MnP-type VS: theory against experiment

Volume
- calculated, PET-MAD-S 1.6 (machine-learned potential): 13.66 Å³/atom
- calculated, DFT-r2SCAN: 13.51 Å³/atom
- calculated, BEEF-vdW: 13.93 Å³/atom
- calculated, PET-OMat-S (machine-learned potential): 13.58 Å³/atom
- calculated, HSE12: 13.33 Å³/atom
- calculated, optB86b-vdW: 13.36 Å³/atom
- calculated, DFT (LDA): 12.79 Å³/atom
- calculated, CHGNet 0.3.0 (machine-learned potential): 13.5 Å³/atom
- calculated, DFT-PBEsol: 12.99 Å³/atom
- calculated, SevenNet-0 (machine-learned potential): 13.46 Å³/atom
- calculated, rev-vdW-DF2: 13.42 Å³/atom
- calculated, DFT-PBE: 13.57 Å³/atom
- calculated, vdW-DF2: 15.24 Å³/atom
- calculated, DFT-HSE06: 13.34 Å³/atom
- lab: 14.11 Å³/atom (diffraction)